Crystal  Space group  System  Method  Result  experimental value
ordered Sc0.25Ga0.25Al0.5N  Cmmm  -0.75% [100] uniaxial strain  HSE06 hybrid DFT  calculated smallest direct gap 3.614 eV; energy relative to the unstrained cell 0.691 meV/atom; uniaxial stress, positive in tension -3.200 GPa  -
MgZnO2  R3m  at 2 GPa  HSE06 hybrid DFT  calculated smallest direct gap 3.302 eV  MgZnO2 (alloy, P63mc): band gap = 4.5 eV (film)
Al2GaPAs2  I-4m2  (001)-plane biaxial strain: +1.2%  PBEsol+D3  calculated smallest direct gap 1.274 eV  -
boron monoarsenide  R-3m  -  HSE06 hybrid DFT  calculated smallest direct gap 2.870 eV  BAs (zinc blende, F-43m): smallest direct gap = 4.12 eV (300 K, spectroscopic ellipsometry)
Hg3ZnMg2Se3Te3  Cm  -  HSE06 hybrid DFT  calculated smallest direct gap 0.842 eV  -
ordered SnSe0.6Te0.4  C2/m  using the Pb5Se3Te2 cell parameters  HSE06 hybrid DFT  calculated smallest direct gap 0.248 eV  -
In2AlGaS4  P1  on the lattice of In2AlGaSe4  HSE06 hybrid DFT  calculated smallest direct gap 1.998 eV  -
Mg3Te2S  Cc  -  HISS  calculated smallest direct gap 3.559 eV  -
TaLaBa2O6  R-3  -  DFT-LDA  calculated smallest direct gap 3.708 eV  -
Fr3CsBr4I4  Amm2  -  r2SCAN meta-GGA  calculated smallest direct gap 1.594 eV  -
CsMg2GaSe4  I-42m  -  r2SCAN meta-GGA  calculated smallest direct gap 1.857 eV  -
ScAs3Te6  R3m  -  rVV10  calculated smallest direct gap 0.451 eV  -